Crystal, Space group, System, observed, Functional, Remark, Result
Fe₄Co, "R-3m, #166", "(0001) surface plane, 4.1 Å thin film", -, PBE, -, net spin moment 2.60 μB/atom
lead(II) iodide, -, "Tl at the Pb position (Tl_Pb) in a sheet, 1 of 12 replaced", -, HSE06, -, theoretical largest energy gap near the Fermi level 2.139 eV; theoretical occupied-unoccupied gap 0.646 eV; total spin moment per cell 1 μB; maximum local spin moment 0.264 μB
enargite-type copper thiophosphate, -, "neutral interstitial H (Hᵢ), 32 atoms per supercell", -, r2SCAN, -, displacement d_max of the most displaced host atom 0.583 Å
HfTi₂VO₈, "P-1, #2", -, -, HSE06+D3(BJ)-ATM, -, net spin moment 0.08 μB/atom
RhPd₂, -, "(0001)-cut slab, ≈14-Å-thick layer, film plane {111} in the underlying cubic frame, outermost Pd exchanged for Pt", -, PBEsol, -, D(E) averaged from about 0.2 eV below to about 0.2 eV above EF 2.057 states/eV per atom; maximum local spin moment 0.000 μB
B2 PdCu, Pm-3m, "(110) surface, 10.5 Å film", -, r2SCAN, doubtful, D(E) averaged from about 0.2 eV below to about 0.2 eV above EF 0.622 states/eV per atom
VSnSe4, P2/m, "sheet, 2 layers", -, LDA, -, net spin moment 0.12 μB/atom
AlBN₂, "P-4m2, #115", "neutral vacancy on the N sublattice (V_N), -1.2% biaxial (001) strain, 64-atom supercell, elemental reference states", -, r2SCAN, doubtful: it includes the strain energy of another functional's geometry, E_f 4.53 eV
NbBi, "I4₁md, #109", -, -, PBE, -, volume per atom 23.2 Å3/atom
AlB2N3, Cmc21, -, -, PBEsol, -, density ρ 3.492 g/cc; ⟨dNN⟩ 1.629 Å; lattice constant a 8.276 Å; cell parameter along the b axis 4.752 Å; unit-cell parameter c 4.383 Å; avg. distance from Al to its 4 NNs 1.881 Å
WMoN₂, "P3m1, #156", "neutral Mo antisite on the W site (Mo_W) (site 1 of 2), biaxial ε∥ = -2% on (0001), 32 atoms/cell", -, rSCAN, -, D(E) averaged from about 0.4 eV below to about 0.4 eV above EF 0.362 states/eV per atom
MgCdO₂, "P4/mmm, #123", "(110) surface plane, 9.2 Å thin film", -, PET-OMAD-S (machine-learned potential), -, surface energy σ 0.57 J m-2
ScTaC₂, "R-3m, #166", "neutral native C interstitial (Cᵢ), 28 atoms per supercell", -, PBE, -, D(E) averaged from about 0.4 eV below to about 0.4 eV above EF 0.199 states/eV per atom
Ga₃PAsSb, "Imm2, #44", -, -, HSE06, -, theoretical band gap 1.13 eV
CaAl₂Ge₂, "P-3m1, #164", "(10-11) surface plane, 13.0 Å thin film", -, PBE, -, electron work function 4.17 eV
Zr4TiC5, C2/m, "(100) surface, 19.0 Å film", -, PBE, -, surface energy σ 3.55 J m-2
zinc-blende hafnium carbide, -, "neutral vacancy on the Hf sublattice (V_Hf), 32-atom supercell, Hf-rich conditions", -, PBEsol, -, E_f 8.44 eV
Zn₃SeTe₂, "P3m1, #156", -, -, PET-OMAD-S (machine-learned potential), -, bulk modulus 53 GPa
Ca₄Bi₂O, "I4/mmm, #139", -, -, r2SCAN, -, theoretical band gap 1.14 eV
Zn4S3Se, Cm, -, -, PET-OMAD-S (machine-learned potential), -, volume per atom 20.0 Å3/atom
stishovite (silica), -, -, "optical gap 8.75 eV (single crystal, 290 K, optical absorption threshold)", PBE, -, theoretical largest energy gap near the Fermi level 4.858 eV; theoretical occupied-unoccupied gap 4.858 eV
NaCl-type lanthanum arsenide, -, "(001) surface plane, 9.3 Å thin film", -, r2SCAN, -, valence band maximum below the vacuum level 3.79 eV
Sc₂AlIn₂GaN₆, "C2, #5", -, -, PBE, doubtful, electron effective mass 0.64 m_0
hafnium germanate, "Cmmm, #65", "(100) surface plane, 9.8 Å thin film", -, PBE, -, surface energy σ 0.91 J m-2